Simulation summary

1. Sr<sub>2</sub>BiTaO<sub>6</sub> (space group P4/mmm): DFT-PBE unit cell dimension a 4.277 Å, lattice constant c 8.566 Å, volumetric mass density 7.007 g/cm³, average nearest-neighbor distance ⟨d<sub>NN</sub>⟩ 2.247 Å
2. Hf<sub>3</sub>Zr<sub>3</sub>CN<sub>5</sub> (space group Cm), uniaxial strain ∥ [100]: +2%: DFT-PBE unit cell dimension a 12.51 Å, unit cell dimension b 3.180 Å, lattice constant c 7.740 Å, volumetric mass density 10.12 g/cm³, average nearest-neighbor distance ⟨d<sub>NN</sub>⟩ 2.275 Å, minimum first-shell distance around N 2.270 Å
3. In<sub>2</sub>PAs (space group P3m1), uniaxial strain ∥ [0001]: -1.5%: DFT-PBEsol unit cell dimension a 4.236 Å, lattice constant c 6.833 Å, volumetric mass density 5.247 g/cm³, average nearest-neighbor distance ⟨d<sub>NN</sub>⟩ 2.562 Å, minimum first-shell distance around In 2.539 Å, first-shell In bond distance (max.) 2.621 Å
4. BaSrHf2O6 (space group Amm2, no. 38), +2% biaxial strain in the (001) plane: DFT (LDA) unit cell dimension a 8.343 Å, unit cell dimension b 5.900 Å, lattice constant c 5.704 Å, volumetric mass density 8.019 g/cm³, average nearest-neighbor distance ⟨d<sub>NN</sub>⟩ 2.218 Å, minimum first-shell distance around Sr 2.850 Å
5. Zn<sub>4</sub>S<sub>3</sub>Se (space group P3m1): DFT-PBEsol unit cell dimension a 3.835 Å, lattice constant c 12.57 Å, volumetric mass density 4.530 g/cm³, average nearest-neighbor distance ⟨d<sub>NN</sub>⟩ 2.334 Å, minimum first-shell distance around Zn 2.316 Å, first-shell Zn bond distance (max.) 2.438 Å
6. Ru5Pt3 (space group Pmm2), +1% uniaxial strain along [100]: DFT-PBE unit cell dimension a 2.782 Å, unit cell dimension b 4.371 Å, lattice constant c 9.562 Å, volumetric mass density 15.57 g/cm³, average nearest-neighbor distance ⟨d<sub>NN</sub>⟩ 2.687 Å, minimum first-shell distance around Pt 2.683 Å
7. BaSc<sub>2</sub>TiO<sub>6</sub> (space group R32), 2.5 GPa: DFT-PBE unit cell dimension a 5.624 Å, lattice constant c 14.48 Å, volumetric mass density 4.660 g/cm³, average nearest-neighbor distance ⟨d<sub>NN</sub>⟩ 1.983 Å, minimum first-shell distance around Ti 1.837 Å, first-shell Ti bond distance (max.) 1.837 Å
8. TaMo2ReS8 (space group Pmm2, No. 25): r2SCAN+D3(BJ) unit cell dimension a 3.182 Å, unit cell dimension b 12.36 Å, lattice constant c 5.512 Å, volumetric mass density 6.247 g/cm³, average nearest-neighbor distance ⟨d<sub>NN</sub>⟩ 2.400 Å, minimum first-shell distance around S 2.391 Å
9. Ba<sub>2</sub>FeNbO<sub>6</sub> (space group P4/mmm), (001) in-plane biaxial strain of +1.5%: DFT-PBEsol (remark: not the ground state) unit cell dimension a 4.051 Å, lattice constant c 8.127 Å, volumetric mass density 6.466 g/cm³, average nearest-neighbor distance ⟨d<sub>NN</sub>⟩ 2.147 Å, minimum first-shell distance around Fe 2.026 Å, first-shell Fe bond distance (max.) 2.119 Å
10. HfSnS2Se2 (space group P3m1): PBE+D3(BJ) unit cell dimension a 3.704 Å, lattice constant c 11.87 Å, volumetric mass density 6.113 g/cm³, average nearest-neighbor distance ⟨d<sub>NN</sub>⟩ 2.609 Å, minimum first-shell distance around S 2.547 Å, first-shell S bond distance (max.) 2.595 Å
11. Ba2TiPbO6 (space group Amm2): DFT (r2SCAN) unit cell dimension a 8.176 Å, unit cell dimension b 5.951 Å, lattice constant c 6.009 Å, volumetric mass density 7.109 g/cm³, average nearest-neighbor distance ⟨d<sub>NN</sub>⟩ 2.136 Å, minimum first-shell distance around Ti 1.841 Å
12. SnGe4S3Te2 (space group R3m), -4.5% uniaxial strain along [1-100]: rev-vdW-DF2 unit cell dimension a 3.908 Å, lattice constant c 52.62 Å, volumetric mass density 5.294 g/cm³, average nearest-neighbor distance ⟨d<sub>NN</sub>⟩ 2.647 Å, minimum first-shell distance around Te 2.766 Å, first-shell Te bond distance (max.) 3.215 Å
13. Hf2ZrNbO8 (space group Amm2), +1.5% uniaxial strain along [100]: DFT-PBEsol unit cell dimension a 3.613 Å, unit cell dimension b 7.061 Å, lattice constant c 10.19 Å, volumetric mass density 8.544 g/cm³, average nearest-neighbor distance ⟨d<sub>NN</sub>⟩ 2.059 Å, minimum first-shell distance around Zr 2.074 Å
14. Hf<sub>2</sub>Zr<sub>3</sub>N<sub>5</sub> (space group R-3m), uniaxial strain ∥ [1-100]: -1.2%: DFT-PBEsol unit cell dimension a 3.171 Å, lattice constant c 39.54 Å, volumetric mass density 10.06 g/cm³, average nearest-neighbor distance ⟨d<sub>NN</sub>⟩ 2.238 Å, minimum first-shell distance around N 2.220 Å, first-shell N bond distance (max.) 2.300 Å
15. CuGaS2 (space group Fdd2): DFT (r2SCAN) unit cell dimension a 7.519 Å, unit cell dimension b 7.526 Å, lattice constant c 10.51 Å, volumetric mass density 4.407 g/cm³, average nearest-neighbor distance ⟨d<sub>NN</sub>⟩ 2.293 Å; vs observed: CuGaS2 (chalcopyrite, I-42d): density = 4.35 g/cm³
16. Sc<sub>3</sub>Y<sub>2</sub>Al<sub>3</sub>N<sub>8</sub> (space group Cm), (010) in-plane biaxial strain of -2.4%: DFT (r2SCAN) unit cell dimension a 9.697 Å, unit cell dimension b 4.612 Å, lattice constant c 9.129 Å, volumetric mass density 4.720 g/cm³, average nearest-neighbor distance ⟨d<sub>NN</sub>⟩ 2.033 Å, minimum first-shell distance around N 1.893 Å
17. Ba<sub>3</sub>IrMn<sub>2</sub>O<sub>9</sub> (space group R3m): DFT-PBEsol unit cell dimension a 5.623 Å, lattice constant c 21.38 Å, volumetric mass density 7.302 g/cm³, average nearest-neighbor distance ⟨d<sub>NN</sub>⟩ 2.101 Å, minimum first-shell distance around Ba 2.811 Å, first-shell Ba bond distance (max.) 3.540 Å
18. PbAsO3 (space group Fm-3m): DFT-PBEsol unit cell dimension a 7.910 Å, volumetric mass density 8.861 g/cm³, average nearest-neighbor distance ⟨d<sub>NN</sub>⟩ 2.081 Å, minimum first-shell distance around Pb 2.798 Å, first-shell Pb bond distance (max.) 2.798 Å
19. Hf<sub>2</sub>Se<sub>3</sub>S, freestanding sheet, uniaxial ε = -1.6% along the shortest lattice translation: DFT-PBEsol unit cell dimension a 3.626 Å, unit cell dimension b 6.386 Å, average nearest-neighbor distance ⟨d<sub>NN</sub>⟩ 2.588 Å, distance between the outermost atomic planes 3.209 Å, minimum first-shell distance around Se 2.643 Å, first-shell Se bond distance (max.) 2.665 Å
20. Cr<sub>8</sub>Mn<sub>4</sub>Ge<sub>3</sub>Si (space group R-3m): DFT-PBE unit cell dimension a 4.157 Å, lattice constant c 40.73 Å
21. In<sub>2</sub>AlGaO<sub>6</sub> (space group R3), (0001) in-plane biaxial strain of -2%: DFT-PBE unit cell dimension a 5.160 Å, lattice constant c 14.01 Å, volumetric mass density 6.514 g/cm³, average nearest-neighbor distance ⟨d<sub>NN</sub>⟩ 1.957 Å, minimum first-shell distance around Ga 1.949 Å, first-shell Ga bond distance (max.) 2.114 Å
22. Al<sub>7</sub>CCl<sub>12</sub> (space group R-3), 8 GPa: DFT-PBE unit cell dimension a 12.10 Å, lattice constant c 8.516 Å, volumetric mass density 2.890 g/cm³, average nearest-neighbor distance ⟨d<sub>NN</sub>⟩ 2.276 Å, ⟨d<sub>NN</sub>⟩ (Al site, 6-fold coordination) 2.420 Å
23. LaYAl2O6 (space group I-42m): DFT-PBEsol unit cell dimension a 5.257 Å, lattice constant c 7.538 Å, volumetric mass density 6.022 g/cm³, average nearest-neighbor distance ⟨d<sub>NN</sub>⟩ 1.993 Å, minimum first-shell distance around O 1.885 Å, first-shell O bond distance (max.) 1.898 Å
24. chalcopyrite CuInSe<sub>2</sub>: DFT-PBEsol unit cell dimension a 5.767 Å, lattice constant c 11.61 Å, volumetric mass density 5.786 g/cm³, average nearest-neighbor distance ⟨d<sub>NN</sub>⟩ 2.452 Å, minimum first-shell distance around Cu 2.396 Å, first-shell Cu bond distance (max.) 2.396 Å; vs observed: a = 5.78 Å (experimental value quoted from Parkes et al.), density = 5.77 g/cm³ (chalcopyrite)
25. Cd<sub>3</sub>PSb (space group P3m1), 2 GPa: DFT-PBEsol unit cell dimension a 4.275 Å, lattice constant c 7.211 Å, volumetric mass density 7.131 g/cm³, average nearest-neighbor distance ⟨d<sub>NN</sub>⟩ 2.732 Å
26. In<sub>3</sub>GaN<sub>4</sub> (space group Pm): DFT-PBE unit cell dimension a 5.658 Å, unit cell dimension b 3.484 Å, lattice constant c 6.065 Å, volumetric mass density 6.531 g/cm³, average nearest-neighbor distance ⟨d<sub>NN</sub>⟩ 2.075 Å, angle between the a and c axes of the conventional cell 90.07 deg
27. Pb<sub>2</sub>TiHfO<sub>6</sub> (space group Pmm2), (001) in-plane biaxial strain of -1%: DFT (LDA) unit cell dimension a 3.942 Å, unit cell dimension b 7.796 Å, lattice constant c 4.188 Å, volumetric mass density 9.506 g/cm³, average nearest-neighbor distance ⟨d<sub>NN</sub>⟩ 2.023 Å, minimum first-shell distance around Ti 1.773 Å
28. Sc<sub>2</sub>PBr<sub>2</sub>Cl (space group Pmmm), (010) in-plane biaxial strain of -1%: DFT-PBE unit cell dimension a 5.128 Å, unit cell dimension b 5.379 Å, lattice constant c 5.322 Å, volumetric mass density 3.576 g/cm³, average nearest-neighbor distance ⟨d<sub>NN</sub>⟩ 2.596 Å, minimum first-shell distance around Cl 2.564 Å
29. Ca<sub>3</sub>In<sub>2</sub>As<sub>4</sub> (space group Pnnm), (010) in-plane biaxial strain of -1.5%: DFT-PBEsol unit cell dimension a 6.420 Å, unit cell dimension b 16.18 Å, lattice constant c 4.261 Å, volumetric mass density 4.873 g/cm³, average nearest-neighbor distance ⟨d<sub>NN</sub>⟩ 2.735 Å, minimum first-shell distance around As 2.627 Å; vs observed: Ca3In2As4 (Pnnm): a = 6.595 Å (crystal structure determination, on the paper's own axes); unstrained Ca3In2As4 (orthorhombic): density = 4.69 g/cm³ (calculated from X-ray cell)
30. BiF3 (space group Pnma), +2% biaxial strain in the (001) plane: DFT-PBEsol unit cell dimension a 6.889 Å, unit cell dimension b 7.315 Å, lattice constant c 4.324 Å, volumetric mass density 8.108 g/cm³; vs observed: BiF3 (Pnma): a = 6.56, b = 7.017, c = 4.845 Å (powder XRD, on the paper's own axes); unstrained BiF3 (phase not stated): density = 8.25 g/cm³ (293 K)
31. Fe<sub>4</sub>O<sub>3</sub>F<sub>5</sub> (space group Cmcm): DFT-PBEsol (remark: not the ground state) unit cell dimension a 7.140 Å, unit cell dimension b 6.436 Å, lattice constant c 11.42 Å, volumetric mass density 4.636 g/cm³, average nearest-neighbor distance ⟨d<sub>NN</sub>⟩ 1.939 Å
32. In<sub>7</sub>P<sub>6</sub>As (space group R3m), (0001) in-plane biaxial strain of +0.8%: DFT-PBEsol unit cell dimension a 4.212 Å, lattice constant c 71.30 Å, volumetric mass density 4.842 g/cm³, average nearest-neighbor distance ⟨d<sub>NN</sub>⟩ 2.554 Å, minimum first-shell distance around P 2.546 Å, first-shell P bond distance (max.) 2.566 Å